Calculated properties

With PET-OMat-S (machine-learned potential), we obtain for VOTe (space group Cmmm) (remark: without LO-TO splitting) a top zone-centre optical mode of 635 cm-1.
Calculations on a 2D sheet of GeSnS2Se2 (-2.4% in-plane biaxial strain) with HSE06 yield a theoretical energy gap of 0.9 eV.
Calculations on WMoS2Te2 (space group Cm) with r2SCAN yield an electron effective mass m* of 0.56 m_0.
With optB88-vdW, we obtain for In2GaAsSb2 (space group P3m1) (remark: without LO-TO splitting) a top zone-centre optical mode of 206 cm-1.
With PBEsol, we obtain for Ga2ScAlO6 (space group R3) (R3 order with 100% unlike pairs) a volume of 10 A^3/atom.
Calculations on RbNaSeO4 (space group P-3m1) with PBEsol yield an electron effective mass m* of 0.51 m_0.
Calculations on IrCuAs2I2 (space group P2_1/c) (under 4 GPa pressure) with LDA yield an electronic DOS in a window of about ±0.4 eV centered on the Fermi energy of 0.460 states/eV per atom.
With LDA, we obtain for Ga2CS (space group P3m1) ((10-10) biaxial strain, ε_∥ = +3.6%, ε_⊥ = 0) a theoretical smallest valence-to-conduction band gap at the same k-point of 1.067 eV.
Calculations on Zr3Co8Al (space group R3m) ([0001] axis strained uniaxially by -1.2%) with PBE yield an electronic DOS in a window of about ±0.4 eV centered on the Fermi energy of 1.284 states/eV per atom, a spin polarisation near the Fermi level of -33.91 %, a largest local spin magnetic moment μ_spin of 0.847 μB, a ΔE vs. the undeformed cell of 1.087 meV per atom and a uniaxial tensile stress (negative in compression) of -1.945 GPa.
Calculations on TiTaNbIr9 (space group P4mm) with MACE-MPA-0 (machine-learned potential) yield a volume of 15 A^3/atom.
Calculations on Mg2ZnO3 (space group P-3m1) (-3.6% uniaxial strain along [0001]) with r2SCAN yield a theoretical energy gap of 4.1 eV.
With PBEsol, we obtain for cubic double perovskite Sr2MnMoO6 an electronic DOS in a window of about ±0.2 eV centered on the Fermi energy of 0.259 states/eV per atom, a spin polarisation near the Fermi level of -56.92 % and a largest local spin magnetic moment μ_spin of 1.698 μB. Measurements on Sr2MnMoO6 (P21/c) find an ordered moment of 4.17 μB (for Mn, 1.8 K, neutron powder diffraction).
Calculations on GeSiN2O (space group Cm) ((001) in-plane biaxial strain of -1.5%) with PET-OMat-S (machine-learned potential) yield a volume of 13 A^3/atom.
Calculations on Ti2SnSiO8 (space group Pmmm) (under 16 GPa pressure) with GLLB-SC yield a m_h* (harmonic average over directions) of 2.379 m_0.
Calculations on berlinite AlPO4 (space group P3_121) ((0001) in-plane biaxial strain of +2%) with HSE06@PBE yield a theoretical smallest valence-to-conduction band gap at the same k-point of 7.384 eV.
Calculations on RuNbO4 (space group Cmmm) (-1.2% uniaxial strain along [010]) with PBEsol yield a volume of 11 A^3/atom.